DFT results

chalcopyrite GeP2Zn (No. 122)
functional: DD-RSH-CAM with spin-orbit coupling
calculated band gap: 1.89 eV
measured: band gap = 2.2 eV (chalcopyrite, 0 K, direct)

Ruddlesden-Popper Ba2O4Sn
functional: DD-RSH-CAM with spin-orbit coupling
calculated band gap: 5.72 eV

CdGeO3 ilmenite
functional: HSE
calculated band gap: 3.36 eV

R-Nb2O5 (No. 12)
functional: HSE
calculated band gap: 3.86 eV
measured: Nb2O5 (amorphous): band gap = 3.4 eV

Mg2GeSiN4 (Pmn21)
functional: HSE
calculated band gap: 3.97 eV

SiP (R3m)
functional: r²SCAN
calculated band gap: 0.85 eV
measured: SiP (Cmc21): band gap = 1.71 eV

orthorhombic Fe2O5Sr2 (No. 69)
functional: HSE
calculated band gap: 3.18 eV
measured: Fe2O5Sr2 (Ima2): band gap = 2.0 eV (film, optical transmission edge)

monoclinic Bi5Sc6Te (No. 12)
functional: r²SCAN
calculated band gap: 0.00 eV

rhombohedral Ba2O6SrTe (No. 148)
functional: HSE
calculated band gap: 5.28 eV

orthorhombic AsCdP (No. 24)
functional: HSE
calculated band gap: 1.17 eV

monoclinic AuPb2Sr2 (No. 12)
functional: HSE
calculated band gap: 0.00 eV

cuspidine-type Ga2Gd4O9
functional: HSE
calculated band gap: 5.23 eV

MgGa2SnN4 (Pc)
functional: an optimally tuned hybrid with spin-orbit coupling
calculated band gap: 2.80 eV

orthorhombic CaO4Y2 (No. 62)
functional: HSE
calculated band gap: 5.32 eV

rock-salt BaSe
functional: r2SCANh
calculated band gap: 2.92 eV
measured: band gap = 3.6 eV

monoclinic CsO3P (No. 14)
functional: evGW0
calculated band gap: 9.22 eV

cubic LiSbZn
functional: r2SCANh
calculated band gap: 1.61 eV

spinel Co2CuS4
functional: r2SCAN+rVV10
calculated band gap: 0.00 eV
measured: band gap = 0 eV (a metal, no gap)

SrMg5Hg2 (Immm)
functional: HSE
calculated band gap: 0.00 eV

trigonal Al2CaGe2O8 (No. 147)
functional: HSE
calculated band gap: 5.67 eV

Ca3Bi2O (Cmcm)
functional: HSE
calculated band gap: 0.00 eV

tetragonal FeRhZr4 (No. 97)
functional: r²SCAN
calculated band gap: 0.00 eV

NaCl-type BiSc
functional: r²SCAN
calculated band gap: 0.00 eV

orthorhombic AlV (No. 65)
functional: r²SCAN
calculated band gap: 0.00 eV

La3YO6 (R-3)
functional: HSE
calculated band gap: 5.38 eV

ZnMn2S4 (Fd-3m)
functional: r²SCAN
calculated band gap: 0.00 eV

orthorhombic Ba4GaO8Sb (No. 65)
functional: GW (G₀W₀@HSE06)
calculated band gap: 5.22 eV

Ba2CaTeO6 (Fm-3m)
functional: HSE
calculated band gap: 5.22 eV

tetragonal AsBa4BiO (No. 107)
functional: HSE
calculated band gap: 1.12 eV

monoclinic ZnC5PO3NH6Cl2 (No. 14)
functional: DD-r2SCANH with spin-orbit coupling
calculated band gap: 6.33 eV

hexagonal AuInZr (No. 190)
functional: HSE
calculated band gap: 0.00 eV

monoclinic Br2C12F8N2 (No. 14)
functional: G0W0 with spin-orbit coupling
calculated band gap: 4.10 eV